DFT results

BLYP run on MnFe6 (C2/m), (100) surface, 8.7 Å film finished: vacuum work function = 3.65 eV
DFT (PBEsol) run on Fe1 Mn1 Ni2(100) surface (I-4m2), thickness t = 3.5 Å (remark: not the ground state) finished: vacuum work function = 4.32 eV
AM05 run on Ge1 Ni1 Pt1 Si1(100) surface (P21), thickness t = 9.7 Å finished: vacuum work function = 4.61 eV
DFT (PBEsol) run on N3 Ta2 W1(10-10) surface (P-62m), thickness t = 13.4 Å finished: vacuum work function = 4.64 eV
vdW-DF-cx run on TiGeSi, (001) film, about 9 Å thick (on the ordered crystal's own axes) finished: vacuum work function = 3.67 eV
DFT (PBE) run on HfZrAl6 (I4mm), (100) surface, 9.9 Å film finished: vacuum work function = 4.42 eV
DFT (PBE) run on orthorhombic TiNiSi (Pnma), (010) surface, 5.4 Å film finished: vacuum work function = 4.21 eV
DFT-LDA run on L12 PdCu3(111) surface (Pm-3m), thickness t = 8.6 Å finished: vacuum work function = 5.13 eV
DFT (PBEsol) run on PtNi2 (I4/mmm), (110) surface, 9.3 Å film finished: vacuum work function = 5.32 eV
revPBE+D3(BJ) run on A7 antimony(11-20) surface, thickness t = 8.7 Å finished: vacuum work function = 4.04 eV; vs observed: Sb (rhombohedral, R-3m): work function = 4.6 eV
r2SCAN meta-GGA run on pyrite-type palladium diselenide(111) surface, thickness t = 7.3 Å finished: vacuum work function = 5.65 eV; vs observed: PdSe2 (puckered pentagonal layered, Pbca): work function = 4.88 eV (film, 20 layers, Kelvin probe force microscopy)
DFT (PBE) run on Al2 Ti1(100) surface (Cmmm), thickness t = 3.9 Å finished: vacuum work function = 4.16 eV